Simulation summary

formula & space group & functional & result & lab value \\
\hline
Al4NAs2P & I-4 & DFT (LDA) & elastic stiffness c33 140.7 GPa; elastic stiffness c44 72.76 GPa; Hill-averaged Poisson ratio 0.269; Vickers hardness HV from an empirical formula 8.198 GPa; vL (polycrystal) 6.985 km s⁻¹; transverse acoustic velocity vT in polycrystalline form 3.928 km s⁻¹ & - \\
CdHg4Se3Te2 & Imm2 & B3PW91 & theoretical band gap Eg 0.31 eV & - \\
K3CsH4O4 & P1, no. 1 & DFT-r2SCAN & max. Γ phonon freq. (computed cell) 3650 1/cm; alloy formation enthalpy from the Cmc21 parent compounds KHO and CsHO 22.35 meV/atom & - \\
zincblende SrO & - & PET-OMat-S+D3(BJ) (machine-learned potential) & atomic volume 21.8 A^3/atom & SrO (Fm-3m): volume 17.01 Å³/atom (diffraction) \\